Computed values

Compound	Symmetry	Case	Functional	Remark	Result	observed
iseite (Mn2Mo3O8)	-	-	DFT (PBEsol)	not the ground state; doubtful: this method may have relaxed the cell to another structure than the given one	electronic density of states near the Fermi level (within about 0.4 eV) 0.239 states/eV per atom; near-E_F spin polarization 30.62 %; maximum spin magnetic moment on a single atom 4.328 Bohr magnetons	ordered moment 4.2 μB (for Mn, 2 K, neutron powder diffraction)
Mg4AlSb	R-3m	neutral Sb vacancy, 24-atom cell	PBE+D3	doubtful	electronic density of states near the Fermi level (within about 0.4 eV) 0.321 states/eV per atom	-
C15 CaAl2	Fd-3m	Zr substituting for Ca, 6.25% Zr	r2SCAN+rVV10	-	electronic density of states near the Fermi level (within about 0.4 eV) 0.438 states/eV per atom	-
A15 CoV3	-	-	DFT (PBE)	-	electronic density of states near the Fermi level (within about 0.4 eV) 0.975 states/eV per atom	-
Ta2WPtSiGe3	Pm	-	DFT (PBE)	-	electronic density of states near the Fermi level (within about 0.4 eV) 0.617 states/eV per atom	-
SnSiGe2	R3m	-	DFT-LDA	-	electronic density of states near the Fermi level (within about 0.4 eV) 0.098 states/eV per atom	-
As2HfMo	No. 44	neutral arsenic monovacancy (next to 4 Hf and 2 Mo), 36 atoms/cell	WC	-	electronic density of states near the Fermi level (within about 0.4 eV) 0.359 states/eV per atom	-
hP12-WB2	P63/mmc	C substituting for B (site 3 of 3), 1 in 32	DFT (PBEsol)	-	electronic density of states near the Fermi level (within about 0.4 eV) 0.282 states/eV per atom	-